Simulation summary

Q: What does DFT-r2SCAN give for monoclinic BaSnS$_{2}$ (space group #14)?
A: The volume is 29.0 Å³/atom.
In the lab, BaSnS2 (P21/c) shows a volume of 28.57 Å³/atom (diffraction).

Q: What does r2SCAN+rVV10 give for cubic Rb$_{2}$SCl$_{6}$ (space group #225)?
A: The volume is 26.1 Å³/atom.

Task: estimate the DFT-PBE result for cubic TaOsBe$_{2}$ (space group #225).
Answer: volume 12.0 Å³/atom

Task: estimate the DFT-r2SCAN result for orthorhombic LiTi$_{2}$O$_{4}$ (space group #44).
Answer: volume 9.9 Å³/atom
Measurements on LiTi2O4 (Fd-3m) find a volume of 10.55 Å³/atom (diffraction).

Q: What does DFT-HSE06 give for orthorhombic Ni$_{3}$O$_{4}$ (space group #65)?
A: The volume is 9.9 Å³/atom.

Q: What does r2SCAN+rVV10 give for cubic ReSeS (space group #216)?
A: The volume is 18.7 Å³/atom.

Task: estimate the DFT-PBE result for AgSn2Se3 (space group C2/m).
Answer: volume 25.0 Å³/atom

Q: What does r2SCAN+D4 give for orthorhombic AsTeCl (space group #38)?
A: The volume is 32.9 Å³/atom.

Task: estimate the DFT-r2SCAN result for rhombohedral KPt$_{4}$As$_{2}$ (space group #166).
Answer: volume 20.1 Å³/atom

Q: What does DFT-HSE06 give for Cs2PbSnI6 (space group Fm-3m)?
A: The volume is 50.3 Å³/atom.

Q: What does DFT-r2SCAN give for orthorhombic La$_{3}$Fe$_{2}$Ni$_{13}$ (space group #65)?
A: The volume is 14.3 Å³/atom.

Task: estimate the DFT-r2SCAN result for monoclinic LiYS$_{2}$ (space group #8).
Answer: volume 20.8 Å³/atom

Q: What does r2SCAN+rVV10 give for orthorhombic PbYCl$_{5}$ (space group #33)?
A: The volume is 26.6 Å³/atom.

Task: estimate the r2SCAN+rVV10 result for Lu2O2(SO4) (space group I-42m).
Answer: volume 11.9 Å³/atom

Q: What does DFT-r2SCAN give for Ru3Be5Si (space group Amm2) (no spin)?
A: The volume is 10.9 Å³/atom.

Q: What does DFT-PBE give for rhombohedral Cs$_{2}$NaMn$_{3}$F$_{12}$ (space group #148)?
A: The volume is 17.4 Å³/atom.